Calculated properties

At the r²SCAN level, NiRhPt in I4mm shows an average Bader volume of Ni of 10.2 Å3, an average Bader volume of Rh of 14.1 Å3 and an average Bader volume of Pt of 16.1 Å3.
At the r²SCAN level, Hf2Cu2Sn in Cmmm shows a density of states at the Fermi level with spin-orbit coupling of 0.73 per eV per atom.
According to r²SCAN, HfCu4Al in F-43m has a single-crystal elastic constant C11 of 201 GPa, a single-crystal elastic constant C12 of 132 GPa and a single-crystal elastic constant C44 of 81.7 GPa.
According to r²SCAN, Li8CdGa2 in R-3m has a bandwidth of hyperbolic dispersion of 0.00 eV and a mean imaginary part of the interband dielectric function from 800 to 2500 nm of 29.
At the r2SCAN+rVV10 level, CdBrF in P21/m shows an electron effective mass m* parallel to the reciprocal axis a* of 0.33 m0, an electron effective mass me* along the b direction of 0.37 m0 and an electron effective mass along c of 0.39 m0.
According to r2SCAN+U, K2Mn2(SO4)3 in P213 has a formation energy per atom of -1.97 eV per atom.
According to r2SCAN shifted to the HSE06 gap, AmSiBO5 in P31 has a long-wavelength index of refraction of 1.78, an electronic contribution to the dielectric constant of 3.17, a n(589 nm) of 1.81, a Δn (long-wavelength limit) of 0.015, an optical anisotropy Δn (589 nm) of 0.020 and an Abbe number Vd of 37.
At the r²SCAN level, Ba2AuAl7 in P4mm shows a reflectivity for light of wavelength 450 nm of 57 %, a reflectivity for light of wavelength 550 nm of 58 %, a reflectivity for light of wavelength 633 nm of 58 % and a reflectivity for light of wavelength 650 nm of 57 %.
At the r²SCAN level, Ni3Pt2Au in P4/mmm shows a N_3d(EF) of Ni in states/(eV·Ni atom) of 1.46, a N_5d(EF) of Pt in states/(eV·Pt atom) of 0.60 and a N_5d(EF) of Au in states/(eV·Au atom) of 0.16.
At the r2SCAN+rVV10 level, Na2CdBr4 in Cmmm shows a shear modulus G of 11.3 GPa, a modulus of elasticity in tension of 28.0 GPa, a transverse contraction ratio of 0.24, a crystal density of 4.01 g cm⁻³, a bulk modulus −V(∂P/∂V) of 17.8 GPa and a universal elastic anisotropy index of 0.35.
At the r²SCAN level, NiAu2Zn3 in P4/mmm shows a calculated energy band gap of 0.00 eV.
At the r²SCAN level, Y4AgZn3 in P4/mmm shows a Fermi-level density of states of 0.84 per eV per atom.
According to r2SCAN+rVV10 shifted to the HSE06 gap, C16H28N2O16S2 in P-1 has a refractive index at 589 nm for light polarized at 15° to b of 1.53, an index of refraction at 589 nm along a principal axis tilted 19° from a of 1.77 and a refractive index (589 nm, 12° from c) of 1.84.
At the HSE06 level, FrAm(SO4)2 in P-1 shows a calculated direct band gap of 3.41 eV.
According to r²SCAN, SrAuIn2Ge in I4mm has a volume per atom of 24.7 Å³ per atom.
At the r²SCAN level, Ag2AuSnS4 in I-42m shows a volume per atom of 23.6 Å³ per atom.
According to r²SCAN, HfAgIn2 in P4/mmm has a single-crystal elastic constant C11 of 147 GPa, a single-crystal elastic constant C12 of 77.6 GPa, a single-crystal elastic constant C13 of 74.2 GPa, a single-crystal elastic constant C33 of 156 GPa, a single-crystal elastic constant C44 of 55.5 GPa and a single-crystal elastic constant C66 of 55.6 GPa.
According to r²SCAN, Au3Sn in I4/mmm has a smallest gold–gold separation d_min of 2.98 Å and a shortest Au–Sn distance of 2.98 Å.
According to r2SCAN + SOC, SrCaO2 in I41/amd has a hole-band spin splitting of 0.00 meV, a valence-band spin-splitting strength αv of 0.00 eV Å, a spin splitting of the conduction band of 0.00 meV and a linear spin-splitting coefficient of the conduction band of 0.00 eV Å.
According to r2SCAN+rVV10, EuZrSb2 in R-3m has a volume per atom of 28.6 Å³ per atom.
According to r2SCAN+U, Ca2MgCr2O8·2H2O in P-1 has an n-type DOS effective mass of 8.1 m0, a conduction-band effective DOS at room temperature of 5.8e+20 cm^-3, an energy separation to the next conduction band of the same spin of 0.08 eV, an exchange splitting between the conduction band minima of the two spin channels of 0.85 eV, a hole effective mass of 7.5 m0 and a mdh* of 6.4 m0.
At the r²SCAN level, Y2CoIrB2N2 in P-4m2 shows a color coordinate L* of 67, an a* of 4, a CIELAB b* (+ yellow, − blue) of 3 and a chroma in the CIE L*a*b* colour space of 4.
At the r2SCAN+rVV10 level, C6H7BrO4 in P21 shows an EFG Vzz (Br) of 73.3 ×10²¹ V/m², a Br-site field-gradient asymmetry parameter of 0.08, a magnitude of e²qQ/h at the Br site of 547 MHz and a highest Br NQR frequency of 274 MHz.
According to r²SCAN, CaLaNiCu in Amm2 has a N_3d(EF) of Ca in states/(eV·Ca atom) of 0.48, a N_5d(EF) of La in states/(eV·La atom) of 1.20, a N_4f(EF) of La in states/(eV·La atom) of 0.10, a N_3d(EF) of Ni in states/(eV·Ni atom) of 0.36 and a N_3d(EF) of Cu in states/(eV·Cu atom) of 0.073.
At the r²SCAN level, ScIrAl2 in Cmcm shows a volume per atom of 17.2 Å³ per atom.
According to r2SCAN+rVV10, CsHgGa2I8 in P-3 has a valence-band separation Ev1 − Ev2 within the VBM spin channel of 1.30 eV.
According to r²SCAN, Ca2AlTaO6 in P4mm has a conduction-band effective mass of 0.93 m0.
According to r2SCAN+rVV10, Cs2Gd6N2Te7 in C2/m has an n-type DOS effective mass of 1.3 m0, a conduction-band effective DOS at room temperature of 3.5e+19 cm^-3, an energy separation to the next conduction band of the same spin of 0.43 eV, a hole effective mass of 0.41 m0, a mdh* of 0.70 m0 and an effective DOS Nv (T = 300 K) of 1.5e+19 cm^-3.
According to r²SCAN, HfRh2Sn2 in Pmmn has a B0 of 142 GPa.
According to r²SCAN, marcasite RuP2 has a volume per atom of 14.6 Å³ per atom. In experiments on it, the volume is 14.42 Å³/atom (diffraction).
According to r²SCAN, LaAl4Cm3O12 in R32 has an electron effective mass in the ab plane of 28 m0 and an electron effective mass along c of 18 m0.
At the r2SCAN+rVV10 level, InGeF3 in Cm shows a hole effective mass mh* at 6° from [100] of 0.45 m0, a mh* (6° from c*) of 1.2 m0 and a mh* along b of 3.1 m0.